First-principles data

Crystal	Symmetry	System	Method	Remark	Cell volume per atom [A^3/atom]	observed
CrRu2Ga	Fm-3m	-	PET-OMat-S (machine-learned potential)	-	13.4	-
ordered Sc0.75Al0.25N	Pm-3m, No. 221	at a pressure of 15 GPa	WC	-	10.0	-
Mg2Y2Au2AgZn	P-4m2	-	PET-MAD-S 1.6 (machine-learned potential)	-	20.6	-
Au3AgCu2	P4/mmm, No. 123	-	PBEsol	-	15.1	-
CaMn2As2	P-3m1, No. 164	-	PET-OMat-S (machine-learned potential)	not the ground state	19.4	-
Pb2Sn2HgS5	Cm, No. 8	-	BEEF-vdW	-	27.2	-
Zr2VCrGe2	Immm, No. 71	-	r²SCAN+rVV10	doubtful: the cells may be in different spin or electronic states, so their differences needn't come from the stated change	17.0	-
MoPt2Cu	P4/mmm, No. 123	-	OFR2	-	14.1	-
MgScNO	P4/mmm	at 5 GPa	PBEsol	-	10.2	-
MgScCu4	F-43m, No. 216	-	r²SCAN+D3(BJ)-ATM+SOC	-	14.1	-
Cd3Zn3Se2Te4	Cm, No. 8	-	MACE-MPA-0 (machine-learned potential)	-	31.0	-
CdPb2S3	Immm, No. 71	(001) biaxial strain, ε = +0.8%	r2SCAN	-	24.8	-
K2LaBiSe4	P2/m, No. 10	-	PBEsol	-	30.6	-
MgLaPd2Ga	I-4m2, No. 119	-	TM	-	20.1	-
strontium carbonate	R3m, No. 160	-	HSE06	-	13.1	SrCO3 (Pnma): volume 12.95 Å³/atom (diffraction)
Ca3SeSiC2	Cmmm, No. 65	-	vdW-DF-C09	-	24.6	-